Ga4CdSe7 [C2/c, no. 15] by r2SCANh -> calculated min. direct gap 1.031 eV
Y2CoIr2Pd [C2/m] by MACE-MPA-0 (machine-learned potential) (remark: not the ground state; without LO-TO splitting) -> top zone-centre optical mode 216 cm-1
Fe-langasite Ba3Fe3Si2TaO14, parallel spin alignment by DFT-r2SCAN -> maximum site-projected spin moment 3.750 Bohr magnetons
Y5Ti3N8 [I4/mmm], C2/m order with 58% unlike pairs by DFT-PBEsol -> lowest optical-branch frequency at the BZ center (negative for an imaginary mode) -135.4 cm-1
Ir6WTa [P-6m2, no. 187], -1% isotropic strain within the (0001) plane by BEEF-vdW -> average volume per atom 14.8 Å³ per atom
MoNbTaZrS8 [Pmm2, no. 25] by r2SCAN+D3(BJ) (remark: doubtful) -> density of states N(E) averaged over approximately E_F ± 0.4 eV 0.364 states/eV per atom
C2N2Te3 [Pnma, no. 62] by r2SCAN0 -> calculated min. direct gap 3.131 eV
C3H7NO2 [P-1, no. 2], at 2 GPa by HSE06+D3 -> crystallographic density D_x 1.467 g cm⁻³, nearest-neighbor distance averaged over all atoms 1.113 Å, shortest H nearest-neighbour distance 1.013 Å, maximum distance from H to its first-shell neighbors 1.089 Å, (V − V_0)/V_0 -13.78 %
C18H14O2Se2 [P-1, no. 2], +3% isotropic strain within the (001) plane by rVV10 -> average volume per atom 10.9 Å³ per atom
MnCaO3 [Cmcm, no. 63] by LDA+U -> calculated E_gap 1.14 eV [observed: MnCaO3 (Pnma): optical gap = 1.55 eV (at room temperature, from the onset of optical conductivity)]
Cu5Si [C2/m, no. 12] by WC -> density of states N(E) averaged over approximately E_F ± 0.2 eV 0.287 states/eV per atom
ordered Ta0.5Nb0.5Sn2 [I422, no. 97], +3% isotropic strain within the (110) plane by DFT-r2SCAN -> calculated E_gap 0.00 eV
Na2LuScTe4 [P2/m] by B1WC -> calculated E_gap 1.62 eV
ZnCu2SiTe4 [Aem2, no. 39] by DFT-HSE06 (remark: doubtful: it includes the strain energy of another functional's geometry) -> energy relative to the I-42m ordering 5.048 meV per atom
IrNi3Si2 [P-6m2] by DFT-r2SCAN -> calculated E_gap 0.00 eV
PbO2 [I4_1/amd, no. 141] by HSEsol -> calculated min. direct gap 1.671 eV
Pb2Ag6Ca [P4/mmm, no. 123] by WC -> average volume per atom 21.9 Å³ per atom
Hf3Ba4Te10 [I4/mmm, no. 139] by PET-MAD-S 1.6 (machine-learned potential) -> enthalpy of formation -1.42 eV/atom
BiLa2Te [Cmme, no. 67], +1.5% biaxial (001) strain at constant perpendicular cell length by DFT-HSE06 -> calculated E_gap 0.00 eV
cubic Li2S by MACE-MPA-0 (machine-learned potential) -> average volume per atom 15.7 Å³ per atom [observed: volume = 15.62 Å³/atom (diffraction)]
SnAl2PbO6 [Amm2, no. 38] by DFT-HSE06 -> calculated min. direct gap 2.790 eV, median of the optical transition energies 8.877 eV
RhRb5SeO2 [P4/mmm, no. 123] by DFT-PBEsol -> lowest optical-branch frequency at the BZ center (negative for an imaginary mode) 29.77 cm-1
Ag8Ge [I4/mmm, no. 139] by PET-MAD-S 1.6 (machine-learned potential) -> lowest optical-branch frequency at the BZ center (negative for an imaginary mode) 75.44 cm-1
CHBr3 [P6_3, no. 173], at 3 GPa by r2SCAN+D3(BJ) -> average volume per atom 19.9 Å³ per atom
ordered CaNiSi0.75Ge0.25 [R3, no. 146] by v2-sregTM -> density of states N(E) averaged over approximately E_F ± 0.4 eV 0.386 states/eV per atom
ordered Hf0.5Zr0.5Pd6In [I4/mmm, no. 139] by rMS-RPBEl -> enthalpy of formation -0.71 eV/atom
In2Nb3Hf [P1, no. 1], -2% isotropic strain within the (001) plane by DFT-r2SCAN -> average volume per atom 19.2 Å³ per atom
Al3Ag4La [R-3m, no. 166], cell parameters taken from LaPd4Al3 by DFT-PBEsol -> density of states N(E) averaged over approximately E_F ± 0.2 eV 0.372 states/eV per atom
YLa3Mg2O8 [Amm2, no. 38] by DFT-r2SCAN -> enthalpy of formation -3.49 eV/atom
WNbSSe3 [C2/m] by r2SCAN+D3(BJ) -> mean distance between the niobium site and the 6 closest atoms 2.555 Å
Ti3Ru5 [Cmmm] by MACE-MPA-0 (machine-learned potential) -> G_H 78.63 GPa, aggregate Young's modulus Y (VRH) 213.2 GPa, polycrystalline Poisson's ratio ν (Hill average) 0.355, polycrystalline longitudinal elastic wave velocity v_l 6.116 km s⁻¹, isotropic aggregate V_S 2.896 km s⁻¹, Debye temperature from elastic constants 399.1 K
GdSH [P-6m2, no. 187] by MACE-MPA-0 (machine-learned potential) -> enthalpy of formation -1.57 eV/atom